[DD-r2SCANH with spin-orbit coupling] ordoñezite (O6Sb2Zn), structure from r2SCAN relaxation: calculated band gap E_g = 3.8 eV; vs expt.: band gap = 3.35 eV (powder, UV-vis diffuse reflectance)
[r2SCAN+D4] antimonselite (Sb2Se3): formation energy per atom = -0.3 eV/atom; vs expt.: formation enthalpy = -128.7 kJ/mol (298.15 K)
[AM05] Cs2HgS8Sn3 (P2_12_12_1, No. 19) (remark: it relaxed far from the starting structure): a-axis lattice constant = 7.810 Å, b lattice parameter = 13.552 Å, cell length c = 18.086 Å; vs expt.: a = 7.667, b = 12.341, c = 17.901 Å (293 K, diffraction, on the paper's own axes)
[B3LYP] VCo3 (P63/mmc): magnetization M = 0.9 μB per atom
[SCAN] AlB2-type B2Zr: formation energy per atom = -1.0 eV/atom; vs expt.: formation enthalpy = -78 kcal/mol (hexagonal)
[optB88-vdW] Cu2S4SnZn (I-4, No. 82): formation energy per atom = -0.5 eV/atom; vs expt.: formation enthalpy = -467.6 kJ/mol
[optB88-vdW] O'3-NaNiO2: a-axis lattice constant = 5.424 Å, b lattice parameter = 2.853 Å, cell length c = 5.558 Å, β = 111.20 deg; vs expt.: a = 5.319, b = 2.845, c = 5.583 Å (Rietveld refinement of powder X-ray and neutron diffraction, on the paper's own axes)
[vdW-DF3-opt2] hematite (Fe2O3): spin magnetic moment of Fe = 3.21 μ_B; vs expt.: ordered moment = 5 μB (α, corundum, for Fe)
[PBE0] skutterudite IrSb3: calculated E_g^dir = 1.32 eV
[r2SCAN0] AsCs3Nb2Se11 (Cc, No. 9): formation energy per atom = -1.0 eV/atom
[GGA-PBE] D022 Ni3V: magnetization M = 0.0 μB per atom
[revPBE] Al2Os (I4/mmm, No. 139): formation energy per atom = -0.5 eV/atom
[LAK] tetragonal Br5CsPb2 (I4/mcm, No. 140): shear modulus (isotropic average) = 9.02 GPa, isotropic Young's modulus = 22.9 GPa, ν_iso = 0.268, elastic modulus C11 = 31.7 GPa, elastic modulus C12 = 20.2 GPa, elastic modulus C13 = 9.0 GPa
[revPBE] alpha-KNO3 (remark: of the electrons alone, at long wavelengths): refraction index = 1.39, birefringence = 0.155; vs expt.: refractive index = 1.335 (at 589 nm, lower of two listed indices), size of the birefringence = 0.17 (orthorhombic nitre, at 589 nm)
[MS2] Cl3V (R-3, No. 148): spin magnetic moment of V = 1.71 μ_B
[optB88-vdW] rhombohedral Sb2Te3 (R-3m): formation energy per atom = -0.1 eV/atom; vs expt.: formation enthalpy = -56.5 kJ/mol (rhombohedral, 298 K)